Calculations on γ′-NbCo3 ((001)-plane biaxial strain: -3%) with PET-OMAD-S (machine-learned potential) yield an atomic volume of 11.2 Å^3/atom. With DFT (PBEsol), we obtain for Na3LiO2 (Pn-3m) an atomic volume of 12.8 Å^3/atom. Calculations on cubic titanium(IV) oxide (Fm-3m) with Buckingham (force field) yield an atomic volume of 9.3 Å^3/atom. Experiment gives TiO2 (P42/mnm) a volume of 10.41 Å³/atom (diffraction). Calculations on alpha-tungstia (P4/ncc) with DFT (PBE) yield an atomic volume of 14.2 Å^3/atom. Measurements on WO3 (P4/ncc) find a volume of 13.74 Å³/atom (diffraction).